Relaxed structures from a DFT study of Re on B's site in BP (F-43m)

They can include metastable forms and reference structures, such as a clean host or a free molecule. Learned potentials proposed many of the starting structures, and made any amorphous part.

A periodic cell (B26P27Re, charge +2, net moment 2 μB), relaxed in HSE06:
54
Lattice="-6.8043 0 6.8043 0 6.8043 6.8043 -6.8043 6.8043 0" pbc="T T T"
B -2.289 2.291 0.008
B -4.513 4.516 0.008
Re -6.805 6.806 0.163
B -2.31 0.035 2.306
B -4.534 2.274 2.265
B -0.024 2.315 2.308
B -6.778 4.491 2.308
B -2.27 4.532 2.265
B -4.492 6.771 2.307
P -3.402 3.403 3.392
P -5.677 5.674 3.411
P -7.931 7.936 3.411
B -4.516 0.034 4.509
B -6.78 2.284 4.511
B -2.266 2.271 4.532
B -9.069 4.539 4.542
B -4.537 4.535 4.532
B -0.023 4.523 4.512
B -6.804 6.805 4.543
B -2.287 6.772 4.509
B -4.538 9.073 4.543
P -5.679 3.418 5.659
P -7.937 5.672 5.664
P -3.421 5.677 5.658
P -10.186 7.934 5.658
P -5.67 7.939 5.664
P -7.928 10.192 5.658
B -4.499 2.305 6.753
B -6.804 4.543 6.804
B -2.304 4.501 6.753
B -9.067 6.804 6.804
B -4.541 6.806 6.804
B -6.803 9.068 6.803
P -7.937 3.416 7.923
P -10.191 5.668 7.923
P -5.673 5.675 7.926
P -7.934 7.935 7.926
P -3.416 7.943 7.923
P -5.67 10.195 7.922
P -10.206 10.208 7.95
P -12.265 8.143 8.118
P -8.146 12.271 8.118
B -4.546 4.548 9.073
B -6.803 6.805 9.066
B -9.061 9.063 9.073
P -7.938 5.669 10.179
P -10.194 7.943 10.213
P -5.669 7.942 10.178
P -12.471 10.223 10.214
P -7.941 10.192 10.214
P -10.218 12.472 10.213
P -8.041 8.031 12.331
P -12.371 12.384 12.331
P -10.206 10.208 12.462

A periodic cell (B26P27Re, charge +1, net moment 1 μB), relaxed in HSE06 with forces of up to 0.37 eV/Å left:
54
Lattice="-6.8043 0 6.8043 0 6.8043 6.8043 -6.8043 6.8043 0" pbc="T T T"
Re -6.797 6.805 0.108
B -2.305 0.013 2.304
B -0.006 2.3 2.298
B -6.787 4.505 2.299
B -4.488 6.791 2.303
P -3.397 3.402 3.384
P -5.668 5.677 3.397
P -7.929 7.932 3.397
B -4.516 0.015 4.501
B -6.788 2.29 4.497
B -2.262 2.267 4.526
B -9.067 4.536 4.535
B -4.532 4.537 4.527
B -6.8 6.804 4.534
P -5.673 3.41 5.65
P -3.405 5.679 5.649
P -10.192 7.93 5.649
P -7.924 10.198 5.65
P -7.934 5.67 5.659
P -5.665 7.938 5.657
B -9.088 2.287 6.802
B -4.501 2.297 6.759
B -11.315 4.518 6.802
B -6.799 4.536 6.796
B -2.292 4.507 6.759
B -9.067 6.804 6.797
B -4.532 6.804 6.796
B -6.798 9.073 6.796
P -7.928 3.404 7.92
P -10.194 5.671 7.921
P -5.666 5.671 7.919
P -7.931 7.938 7.919
P -3.403 7.936 7.92
P -10.201 10.206 7.926
P -5.669 10.205 7.92
P -12.294 8.102 8.081
P -8.109 12.31 8.082
B -9.066 4.533 9.06
B -4.538 4.54 9.065
B -6.798 6.805 9.057
B -9.06 9.068 9.064
B -4.531 9.075 9.06
P -7.932 5.669 10.175
P -10.187 7.939 10.205
P -5.666 7.941 10.176
P -12.471 10.213 10.201
P -7.932 10.2 10.2
P -10.215 12.474 10.205
B -6.81 4.515 11.301
B -9.081 6.79 11.305
B -11.335 9.073 11.339
P -8.025 8.037 12.328
P -12.377 12.377 12.328
P -10.201 10.207 12.464

A periodic cell (B26P27Re), relaxed in HSE06:
54
Lattice="-6.8043 0 6.8043 0 6.8043 6.8043 -6.8043 6.8043 0" pbc="T T T"
Re -6.796 6.798 0.026
B -2.291 0.007 2.296
B -6.788 4.498 2.296
B -4.497 6.785 2.296
B -6.804 9.098 2.295
P -3.394 3.396 3.392
P -5.666 5.666 3.394
P -7.926 7.93 3.393
B -4.531 4.532 4.535
B -6.796 6.798 4.533
B -9.061 9.064 4.535
P -5.67 3.397 5.659
P -7.93 5.664 5.658
P -3.396 5.67 5.659
P -10.196 7.926 5.659
P -5.662 7.932 5.658
P -7.923 10.199 5.659
B -4.504 2.287 6.786
B -6.797 4.531 6.801
B -2.284 4.505 6.786
B -9.064 6.797 6.801
B -4.529 6.799 6.801
B -6.795 9.065 6.801
P -7.931 3.396 7.919
P -10.197 5.661 7.919
P -5.663 5.665 7.926
P -7.929 7.93 7.926
P -3.395 7.935 7.919
P -10.198 10.2 7.923
P -5.661 10.199 7.919
P -12.336 8.061 8.067
P -8.06 12.339 8.068
B -9.062 4.531 9.067
B -6.796 6.798 9.068
B -9.061 9.063 9.067
B -4.531 9.065 9.067
B -11.336 11.337 9.067
P -7.927 5.665 10.195
P -10.193 7.927 10.198
P -5.666 7.931 10.195
P -12.471 10.205 10.196
P -7.926 10.196 10.196
P -10.204 12.473 10.198
B -9.087 6.797 11.313
B -11.333 9.066 11.336
B -6.8 9.092 11.311
B -13.596 11.309 11.311
B -9.064 11.335 11.336
B -11.309 13.604 11.313
P -8.052 8.055 12.35
P -12.345 12.346 12.35
P -10.198 10.2 12.463
B -9.099 9.102 13.589
B -11.297 11.299 13.59

A periodic cell (B26P27Re, charge -1, net moment 1 μB), relaxed in HSE06 with forces of up to 0.13 eV/Å left:
54
Lattice="-6.8043 0 6.8043 0 6.8043 6.8043 -6.8043 6.8043 0" pbc="T T T"
B -6.803 4.516 2.287
B -9.076 6.793 2.286
B -4.516 6.803 2.287
P -3.394 3.396 3.401
P -5.668 5.668 3.392
P -7.924 7.927 3.391
B -6.808 2.305 4.508
B -9.066 4.529 4.54
B -4.534 4.537 4.543
B -11.295 6.788 4.51
B -6.796 6.798 4.54
B -2.297 6.808 4.51
B -9.058 9.059 4.542
B -4.527 9.067 4.54
B -6.785 11.291 4.507
P -5.669 3.397 5.665
P -7.93 5.665 5.666
P -3.393 5.67 5.665
P -10.2 7.926 5.665
P -5.662 7.931 5.666
P -7.924 10.199 5.664
B -9.105 2.305 6.798
B -6.798 4.53 6.809
B -9.067 6.796 6.809
B -4.526 6.8 6.809
B -11.317 9.083 6.802
B -6.795 9.066 6.809
B -9.079 11.317 6.802
P -7.93 3.39 7.929
P -10.206 5.663 7.93
P -5.662 5.665 7.937
P -7.931 7.931 7.937
P -3.386 7.933 7.93
P -10.198 10.2 7.918
P -5.663 10.206 7.93
P -12.392 8.01 8.02
P -8.004 12.39 8.02
B -9.06 4.534 9.075
B -6.796 6.798 9.083
B -13.593 9.08 9.091
B -9.066 9.068 9.073
B -4.532 9.061 9.075
B -11.331 11.332 9.073
P -7.926 5.666 10.215
P -10.206 7.926 10.193
P -5.667 7.93 10.214
P -12.472 10.191 10.19
P -7.925 10.209 10.191
P -10.191 12.475 10.192
P -8.107 8.117 12.34
P -12.289 12.282 12.339
P -10.199 10.2 12.475
Re -6.796 6.797 13.478
B -11.292 11.291 13.603

A periodic cell (B26P27Re, charge +4), relaxed in HSE06:
54
Lattice="-6.8043 0 6.8043 0 6.8043 6.8043 -6.8043 6.8043 0" pbc="T T T"
B -2.312 2.349 0.039
B -4.458 4.488 0.04
B -0.031 2.234 2.23
B -4.579 6.77 2.224
B -2.306 0.046 2.321
B -4.525 2.275 2.276
B -6.755 4.493 2.33
B -2.278 4.529 2.28
P -3.395 3.408 3.423
P -5.663 5.682 3.432
P -7.923 7.945 3.429
B -4.481 0.033 4.482
B -6.766 2.332 4.48
B -2.275 2.267 4.526
B -4.532 4.533 4.528
B -9.059 4.551 4.543
B -2.302 6.806 4.517
B -6.815 11.311 4.521
B -6.796 6.813 4.552
P -5.672 3.427 5.682
P -7.928 5.683 5.677
P -3.433 5.699 5.7
P -10.186 7.936 5.682
P -5.66 7.949 5.678
P -7.914 10.173 5.697
Re -0.616 6.201 6.162
B -4.583 2.224 6.762
B -2.293 4.509 6.798
B -6.802 4.555 6.805
B -9.059 6.807 6.805
B -4.541 6.83 6.823
B -6.781 9.068 6.822
P -5.666 5.682 7.943
P -12.552 7.864 7.856
P -7.93 7.944 7.944
P -10.251 10.164 7.941
P -7.92 3.439 7.958
P -10.173 5.687 7.958
P -3.402 7.951 7.955
P -5.656 10.203 7.96
P -8.046 12.348 8.19
B -4.541 4.537 9.056
B -6.791 6.82 9.066
B -9.075 9.07 9.054
P -7.916 5.697 10.193
P -5.661 7.947 10.21
P -10.233 7.963 10.181
P -12.451 10.191 10.188
P -7.957 10.211 10.207
P -10.203 12.454 10.205
B -11.337 9.079 11.348
P -8.047 8.232 12.401
P -12.196 12.374 12.43
P -10.191 10.223 12.478

A periodic cell (B26P27Re, charge -2), relaxed in HSE06 with forces of up to 0.20 eV/Å left:
54
Lattice="-6.8043 0 6.8043 0 6.8043 6.8043 -6.8043 6.8043 0" pbc="T T T"
B -2.295 2.298 0.08
B -4.523 2.25 2.277
B -2.25 4.526 2.277
B -6.808 4.567 2.257
B -9.061 6.771 2.312
B -4.565 6.811 2.259
B -6.768 9.065 2.314
P -3.389 3.39 3.413
P -5.663 5.665 3.395
P -7.918 7.921 3.416
B -6.723 2.316 4.499
B -2.313 6.723 4.5
B -11.304 6.766 4.546
B -6.765 11.302 4.544
B -9.047 4.517 4.571
B -4.527 4.528 4.563
B -6.786 6.789 4.562
B -9.054 9.054 4.561
B -4.513 9.051 4.571
P -5.637 3.382 5.688
P -3.381 5.638 5.689
P -7.917 5.656 5.691
P -10.196 7.92 5.684
P -5.652 7.92 5.692
P -7.919 10.196 5.683
B -6.784 4.511 6.833
B -9.059 6.79 6.83
B -4.509 6.786 6.833
B -11.313 9.064 6.842
B -6.789 9.061 6.829
B -9.063 11.312 6.841
P -10.218 5.663 7.94
P -12.489 7.948 7.941
P -10.183 10.183 7.948
P -5.661 10.22 7.94
P -7.946 12.483 7.941
P -7.917 3.373 7.967
P -5.645 5.648 7.96
P -7.92 7.922 7.959
P -3.37 7.919 7.966
B -6.784 6.786 9.103
B -9.05 9.053 9.107
B -11.313 11.315 9.102
P -7.917 5.638 10.222
P -10.227 7.892 10.191
P -5.637 7.919 10.223
P -12.453 10.183 10.226
P -7.889 10.231 10.19
P -10.182 12.457 10.227
P -8.388 8.396 12.025
P -10.216 10.222 12.52
P -12.461 12.455 12.453
Re -7.108 7.104 13.267
B -11.355 11.356 13.588

A periodic cell (B26P27Re, charge +2, net moment 2 μB), relaxed in DD-RSH-CAM:
54
Lattice="-6.8043 0 6.8043 0 6.8043 6.8043 -6.8043 6.8043 0" pbc="T T T"
B -2.289 2.29 0.007
B -4.514 4.517 0.007
Re -6.805 6.806 0.166
B -2.31 0.036 2.306
B -4.533 2.274 2.265
B -0.025 2.315 2.308
B -6.778 4.491 2.308
B -2.27 4.532 2.265
B -4.492 6.771 2.307
P -3.402 3.403 3.392
P -5.677 5.675 3.41
P -7.93 7.936 3.411
B -4.516 0.035 4.509
B -6.779 2.283 4.512
B -2.266 2.272 4.532
B -9.069 4.538 4.543
B -4.537 4.535 4.532
B -0.023 4.524 4.512
B -6.804 6.805 4.543
B -2.287 6.772 4.509
B -4.538 9.073 4.543
P -5.68 3.419 5.658
P -7.937 5.672 5.664
P -3.422 5.677 5.657
P -10.186 7.933 5.657
P -5.67 7.939 5.664
P -7.928 10.192 5.658
B -4.498 2.305 6.752
B -6.804 4.543 6.804
B -2.304 4.501 6.752
B -9.066 6.804 6.804
B -4.541 6.807 6.804
B -6.803 9.068 6.804
P -7.937 3.415 7.922
P -10.191 5.668 7.923
P -5.673 5.676 7.926
P -7.934 7.935 7.926
P -3.416 7.943 7.922
P -5.67 10.195 7.922
P -10.206 10.208 7.951
P -12.264 8.144 8.119
P -8.146 12.27 8.118
B -4.546 4.549 9.074
B -6.803 6.805 9.066
B -9.061 9.062 9.074
P -7.938 5.669 10.178
P -10.193 7.943 10.214
P -5.669 7.942 10.178
P -12.471 10.223 10.214
P -7.941 10.192 10.214
P -10.218 12.472 10.213
P -8.039 8.029 12.331
P -12.372 12.386 12.332
P -10.206 10.208 12.462

A periodic cell (B26P27Re, charge +1, net moment 1 μB), relaxed in DD-RSH-CAM with forces of up to 0.48 eV/Å left:
54
Lattice="-6.8043 0 6.8043 0 6.8043 6.8043 -6.8043 6.8043 0" pbc="T T T"
Re -6.797 6.805 0.114
B -2.305 0.014 2.303
B -0.006 2.299 2.298
B -6.786 4.506 2.298
B -4.488 6.791 2.302
P -3.397 3.402 3.384
P -5.668 5.678 3.397
P -7.929 7.932 3.396
B -4.518 0.015 4.502
B -6.787 2.289 4.497
B -2.262 2.267 4.526
B -9.067 4.536 4.535
B -4.532 4.537 4.527
B -6.8 6.804 4.535
P -5.673 3.411 5.65
P -3.405 5.679 5.649
P -10.192 7.93 5.649
P -7.924 10.197 5.649
P -7.934 5.67 5.658
P -5.665 7.938 5.657
B -9.087 2.286 6.802
B -4.501 2.297 6.758
B -11.315 4.519 6.802
B -6.799 4.536 6.796
B -2.292 4.507 6.758
B -9.066 6.804 6.797
B -4.532 6.805 6.796
B -6.798 9.072 6.797
P -7.928 3.404 7.919
P -10.194 5.671 7.92
P -5.666 5.671 7.918
P -7.931 7.937 7.918
P -3.403 7.936 7.92
P -10.201 10.206 7.926
P -5.669 10.205 7.92
P -12.296 8.101 8.078
P -8.107 12.311 8.08
B -9.066 4.533 9.06
B -4.538 4.54 9.065
B -6.798 6.805 9.057
B -9.059 9.068 9.065
B -4.531 9.075 9.06
P -7.932 5.669 10.175
P -10.187 7.939 10.205
P -5.666 7.941 10.176
P -12.471 10.213 10.201
P -7.931 10.2 10.2
P -10.216 12.474 10.205
B -6.811 4.516 11.302
B -9.08 6.79 11.307
B -11.335 9.073 11.339
P -8.021 8.033 12.33
P -12.381 12.381 12.331
P -10.201 10.207 12.463

A periodic cell (B26P27Re), relaxed in DD-RSH-CAM:
54
Lattice="-6.8043 0 6.8043 0 6.8043 6.8043 -6.8043 6.8043 0" pbc="T T T"
Re -6.796 6.798 0.027
B -2.291 0.007 2.295
B -6.788 4.498 2.295
B -4.497 6.785 2.296
B -6.804 9.098 2.295
P -3.394 3.396 3.392
P -5.667 5.666 3.394
P -7.926 7.93 3.393
B -4.531 4.532 4.536
B -11.31 6.8 4.509
B -6.796 6.798 4.533
B -9.061 9.064 4.536
P -5.67 3.397 5.658
P -7.93 5.664 5.658
P -3.396 5.67 5.659
P -10.196 7.926 5.659
P -5.662 7.932 5.658
P -7.922 10.199 5.659
B -4.505 2.286 6.785
B -6.797 4.531 6.801
B -2.284 4.506 6.786
B -9.064 6.797 6.801
B -4.529 6.799 6.801
B -6.795 9.064 6.801
P -7.931 3.396 7.919
P -10.197 5.66 7.919
P -5.663 5.666 7.926
P -7.929 7.93 7.926
P -3.395 7.935 7.919
P -10.198 10.2 7.923
P -5.661 10.2 7.919
P -12.336 8.061 8.067
P -8.06 12.339 8.067
B -9.062 4.531 9.067
B -6.796 6.798 9.069
B -9.061 9.063 9.067
B -4.531 9.065 9.067
B -11.336 11.338 9.067
P -7.927 5.665 10.195
P -10.193 7.927 10.197
P -5.666 7.931 10.195
P -12.471 10.205 10.196
P -7.926 10.195 10.196
P -10.204 12.473 10.197
B -9.087 6.796 11.314
B -11.333 9.066 11.336
B -6.8 9.091 11.312
B -13.596 11.309 11.312
B -9.064 11.334 11.336
P -8.05 8.053 12.352
P -12.347 12.347 12.352
P -10.198 10.2 12.463
B -9.099 9.101 13.589
B -11.298 11.299 13.589

A periodic cell (B26P27Re, charge -1, net moment 1 μB), relaxed in DD-RSH-CAM with forces of up to 0.18 eV/Å left:
54
Lattice="-6.8043 0 6.8043 0 6.8043 6.8043 -6.8043 6.8043 0" pbc="T T T"
B -6.803 4.516 2.287
B -9.076 6.793 2.286
B -4.516 6.803 2.287
P -3.394 3.396 3.401
P -5.668 5.668 3.392
P -7.924 7.927 3.391
B -6.808 2.305 4.508
B -9.066 4.529 4.54
B -4.534 4.537 4.543
B -11.295 6.788 4.51
B -6.796 6.798 4.54
B -2.297 6.808 4.51
B -9.058 9.059 4.542
B -4.527 9.067 4.54
B -6.785 11.291 4.507
P -5.669 3.397 5.665
P -7.93 5.665 5.666
P -3.393 5.67 5.665
P -10.2 7.926 5.665
P -5.662 7.931 5.666
P -7.924 10.199 5.664
B -9.105 2.305 6.798
B -6.798 4.53 6.809
B -9.067 6.796 6.809
B -4.526 6.8 6.809
B -11.317 9.083 6.802
B -6.795 9.066 6.809
B -9.079 11.317 6.802
P -7.93 3.39 7.929
P -10.206 5.663 7.93
P -5.662 5.665 7.937
P -7.931 7.931 7.937
P -3.386 7.933 7.93
P -10.198 10.2 7.918
P -5.663 10.206 7.93
P -12.392 8.01 8.02
P -8.004 12.39 8.02
B -9.06 4.534 9.075
B -6.796 6.798 9.083
B -13.593 9.08 9.091
B -9.066 9.068 9.073
B -4.532 9.061 9.075
B -11.331 11.332 9.073
P -7.926 5.666 10.215
P -10.206 7.926 10.193
P -5.667 7.93 10.214
P -12.472 10.191 10.19
P -7.925 10.209 10.191
P -10.191 12.475 10.192
P -8.107 8.117 12.34
P -12.289 12.282 12.339
P -10.199 10.2 12.475
Re -6.796 6.797 13.478
B -11.292 11.291 13.603

A periodic cell (B26P27Re, charge +4), relaxed in DD-RSH-CAM:
54
Lattice="-6.8043 0 6.8043 0 6.8043 6.8043 -6.8043 6.8043 0" pbc="T T T"
B -2.312 2.35 0.039
B -4.457 4.488 0.04
B -0.03 2.233 2.228
B -4.581 6.771 2.222
B -2.305 0.046 2.32
B -4.525 2.274 2.277
B -6.755 4.493 2.33
B -2.278 4.529 2.28
P -3.395 3.408 3.423
P -5.663 5.683 3.432
P -7.922 7.945 3.428
B -4.481 0.032 4.484
B -6.767 2.332 4.482
B -2.275 2.267 4.525
B -4.532 4.534 4.527
B -9.058 4.551 4.543
B -2.303 6.808 4.515
B -6.814 11.31 4.519
B -6.795 6.813 4.551
P -5.671 3.428 5.683
P -7.927 5.683 5.678
P -3.431 5.7 5.7
P -10.185 7.937 5.683
P -5.659 7.949 5.679
P -7.913 10.174 5.697
Re -0.618 6.2 6.16
B -4.582 2.225 6.761
B -2.294 4.508 6.796
B -6.802 4.556 6.805
B -9.058 6.807 6.805
B -4.541 6.83 6.823
B -6.781 9.068 6.822
P -5.665 5.682 7.944
P -12.553 7.863 7.852
P -7.93 7.945 7.945
P -10.25 10.164 7.942
P -7.92 3.439 7.959
P -10.172 5.687 7.959
P -3.402 7.951 7.956
P -5.656 10.204 7.96
P -8.044 12.349 8.187
B -4.541 4.537 9.056
B -6.791 6.819 9.067
B -9.076 9.07 9.054
P -7.917 5.697 10.195
P -5.662 7.946 10.213
P -10.235 7.962 10.18
P -12.452 10.19 10.187
P -7.957 10.21 10.208
P -10.203 12.453 10.206
B -11.337 9.079 11.347
P -8.049 8.23 12.402
P -12.199 12.373 12.433
P -10.191 10.223 12.478

A periodic cell (B26P27Re, charge -2), relaxed in DD-RSH-CAM with forces of up to 0.20 eV/Å left:
54
Lattice="-6.8043 0 6.8043 0 6.8043 6.8043 -6.8043 6.8043 0" pbc="T T T"
B -2.295 2.299 0.079
B -4.523 2.25 2.277
B -2.25 4.525 2.276
B -6.808 4.568 2.258
B -9.06 6.771 2.312
B -4.566 6.811 2.26
B -6.768 9.064 2.313
P -3.389 3.39 3.412
P -5.663 5.665 3.394
P -7.918 7.921 3.416
B -6.723 2.317 4.499
B -2.313 6.723 4.5
B -11.305 6.766 4.547
B -6.764 11.302 4.545
B -9.047 4.517 4.572
B -4.527 4.528 4.563
B -6.785 6.789 4.563
B -9.054 9.054 4.561
B -4.512 9.051 4.572
P -5.637 3.383 5.688
P -3.381 5.638 5.688
P -7.917 5.656 5.691
P -10.196 7.92 5.684
P -5.652 7.921 5.691
P -7.919 10.196 5.683
B -6.784 4.511 6.833
B -9.059 6.79 6.83
B -4.508 6.786 6.833
B -11.315 9.063 6.842
B -6.789 9.061 6.83
B -9.062 11.313 6.841
P -10.218 5.663 7.939
P -12.49 7.946 7.941
P -10.183 10.183 7.948
P -5.661 10.22 7.94
P -7.945 12.483 7.941
P -7.918 3.373 7.966
P -5.645 5.648 7.959
P -7.92 7.923 7.959
P -3.37 7.92 7.965
B -6.784 6.786 9.104
B -9.05 9.053 9.109
B -11.313 11.315 9.103
P -7.918 5.638 10.221
P -10.227 7.894 10.192
P -5.637 7.92 10.223
P -12.453 10.183 10.226
P -7.89 10.231 10.191
P -10.182 12.457 10.226
P -8.388 8.396 12.024
P -10.215 10.222 12.518
P -12.461 12.455 12.455
Re -7.107 7.103 13.267
B -11.355 11.356 13.587
